Calculated properties

formula, space group, system, observed, theory, remark, result
(100)-oriented tetragonal PtIrO₄ surface, "P-42₁m, #113", 4.6 Å film, -, DFT (PBEsol), -, density of states within about 0.2 eV of the Fermi level 0.783 states/eV per atom
Janus SnSSe, "P3m1, #156", "two-dimensional structure, 5 layers", -, HSE06@PBE, doubtful, electron affinity 4.84 eV
Ge2Sc2Se2Te3, Cm, "(010) surface, 8.5 Å film", -, DFT (PBEsol), -, mean distance to the nearest neighbour 2.679 Å; distance between the film's outermost nuclei 6.581 Å; shortest distance between two atoms 2.515 Å
(110)-oriented orthorhombic SnTiS₄ surface, "Imma, #74", 10.2 Å film, -, DFT-LDA, -, surface energy 0.48 J/m2
trigonal GaBAs₂, "P3m1, #156", -, -, PET-OMat-S (machine-learned potential), -, volume 18.6 Å³/atom
HfZrN2, P-6m2, "neutral N vacancy, 36-atom cell", -, DFT (PBE), -, density of states within about 0.4 eV of the Fermi level 0.287 states/eV per atom
Ga2Al3PSb4, R3m, "(11-20) surface, 4.2 Å film", -, DFT (PBEsol), -, ionization potential 5.14 eV
tetragonal Al₃GaN₄, "P-42m, #111", "Ga_{Al}[0] (site 1 of 2), under -3% of biaxial strain in the (001) plane, 32-atom cell, from the pure elements", -, DFT (PBE), doubtful: it includes the strain energy of another functional's geometry, formation energy 2.10 eV
Bi4Sb2S9, -, sheet, -, DFT (PBEsol), -, formation energy -0.33 eV/atom
SnGeSi2O8, Imm2, -, -, r2SCAN meta-GGA, -, density 5.604 g/cm³; mean distance to the nearest neighbour 1.802 Å; lattice constant a 6.147 Å; lattice constant b 6.307 Å; lattice constant c 5.740 Å; mean distance from Sn to its 6 nearest neighbours 2.005 Å
orthorhombic hafnium(IV) silicate, "Cmmm, #65", -, "HfSiO4 (hafnon, I41/amd): density 6.97 g/cm³ (calculated from X-ray cell, synthetic)", DFT (PBEsol), -, lattice constant a 6.364 Å; lattice constant b 6.529 Å; lattice constant c 2.957 Å; density 7.314 g/cm³; mean distance to the nearest neighbour 1.855 Å; shortest distance between two atoms 1.774 Å
trigonal Zn₂SrAsSb, "P3m1, #156", -, -, PBE+D3(BJ), -, computed band gap 0.00 eV
L12 Pd₃Ag, -, -, -, DFT (PBE), -, density of states within about 0.4 eV of the Fermi level 0.931 states/eV per atom
rhombohedral TiSi₄C₅, "R3m, #160", -, -, PBE+rVV10L, -, computed widest gap near the Fermi level 1.071 eV; computed gap between filled and empty levels 1.071 eV
Ti3VAl2C2, P3m1, "Ta substituting for Ti (site 3 of 3), 1 in 12", -, DFT (PBEsol), -, substitution energy 0.28 eV
tetragonal Ni₂LaP₂, "I4/mmm, #139", "V_{La}[0], 25-atom cell", -, DFT (PBE), -, density of states within about 0.4 eV of the Fermi level 0.577 states/eV per atom
FeNi2Br6, C2/m, -, -, rev-vdW-DF2, -, mean spacing of the layers 6.109 Å
(110)-oriented CaF2-type nickel disilicide surface, -, 7.7 Å film, -, DFT (PBEsol), doubtful: it includes the strain energy of another functional's geometry, surface energy 1.38 J/m2
orthorhombic AlFeO₂Cl₂, "Pmm2, #25", "two-dimensional structure, 1 layer", -, rev-vdW-DF2, not the ground state; doubtful, work function 6.57 eV
(110)-oriented orthorhombic Pb₂OFCl surface, "Cmme, #67", 10.6 Å film, -, HSE06 hybrid DFT, -, electron affinity 2.60 eV
MgSn5O6, Pm, "sheet, 2 layers", -, PBE+D3(BJ), doubtful, electron affinity 2.91 eV
trigonal WNbS₃Se, "P3m1, #156", "As_{S} (site 2 of 3), 1 in 12", -, GFN1-xTB (tight binding), -, density of states within about 0.4 eV of the Fermi level 0.634 states/eV per atom
orthorhombic NbPSe, "Immm, #71", -, "a = 3.462, b = 4.821, c = 12.33 Å (diffraction, on the paper's own axes)", DFT (PBEsol), -, lattice constant a 3.428 Å; lattice constant b 4.805 Å; lattice constant c 12.38 Å; density 6.606 g/cm³; mean distance to the nearest neighbour 2.507 Å; shortest distance between two atoms 2.270 Å
(010)-oriented monoclinic Cu₄AgNi surface, "Cm, #8", 5.5 Å film, -, RPBE, -, computed band gap 0.00 eV